First-principles data

SevenNet-0+D3(BJ) (machine-learned potential) predicts that GeO4Ti (Cmmm) has a mean atomic volume of 10.1 Å³ per atom.

PET-OMat-S (machine-learned potential) gives ordered Ga0.5Al0.5 (Pm) a mean atomic volume of 17.6 Å³ per atom.

SevenNet-l3i5+D3(BJ) (machine-learned potential) gives Ge2NbO8Sc (I-4) a mean atomic volume of 10.2 Å³ per atom.

Measurements on SiSe2 (Ibam) find a volume of 28.28 Å³/atom (diffraction). PBE predicts that silicon diselenide (Fdd2) has a mean atomic volume of 27.5 Å³ per atom.

PET-OMat-S (machine-learned potential) gives NiPtV (Imm2) a mean atomic volume of 13.1 Å³ per atom.

SevenNet-0 (machine-learned potential) gives ordered Sr0.5Ca0.5TiO3 (I-42m) a mean atomic volume of 11.9 Å³ per atom.

PBE gives Ba4NbO12Sn2Ti (I4/mmm) a mean atomic volume of 14.4 Å³ per atom.

PBE gives As3Be3La2P (Amm2) a mean atomic volume of 23.8 Å³ per atom.

PET-OMAD-S+D3(BJ) (machine-learned potential) gives SSeZr (P3m1) a mean atomic volume of 21.5 Å³ per atom.

PBEsol gives MnSi2Ti (Pmn2_1) a mean atomic volume of 12.8 Å³ per atom.

As measured, Cu (Fm-3m) has a volume of 11.49 Å³/atom (180 K, diffraction). EAM (force field) predicts that Cu (Fm-3m) has a mean atomic volume of 11.8 Å³ per atom.

PBE gives NP3Y4 (Pm-3m) a mean atomic volume of 20.9 Å³ per atom.

PBEsol predicts that CoAgSiGe (Pmc21) has a mean atomic volume of 14.5 Å³ per atom.

PBE+D3(BJ) predicts that MoSe4Ta (Cm) has a mean atomic volume of 20.2 Å³ per atom.

LDA gives ordered Al0.5Ga0.5As (P3m1) a mean atomic volume of 22.3 Å³ per atom.

MACE-MPA-0 (machine-learned potential) predicts that C4Si3V (P3m1) has a mean atomic volume of 10.9 Å³ per atom.

PBEsol predicts that Au2InPd (P4/mmm) has a mean atomic volume of 17.0 Å³ per atom.

When InN (P63mc) is measured, the volume is 15.39 Å³/atom (diffraction). MACE-MPA-0 (machine-learned potential) gives B1 indium nitride a mean atomic volume of 12.9 Å³ per atom.

PBE predicts that Al3N8Sb2Y3 (Pm) has a mean atomic volume of 14.5 Å³ per atom.

Experiment gives MgS (Fm-3m) a volume of 17.61 Å³/atom (diffraction). MACE-MPA-0 (machine-learned potential) gives MgS (P42/mnm) a mean atomic volume of 24.4 Å³ per atom.

PBE predicts that barium metatantalate (Pbam) has a mean atomic volume of 14.3 Å³ per atom.

PBE gives C3MoNbW (Amm2) a mean atomic volume of 10.8 Å³ per atom.

PBEsol gives HfO8TiVZr (Pm) a mean atomic volume of 18.2 Å³ per atom.

PBE predicts that HfN2V (Pmmn) has a mean atomic volume of 10.2 Å³ per atom.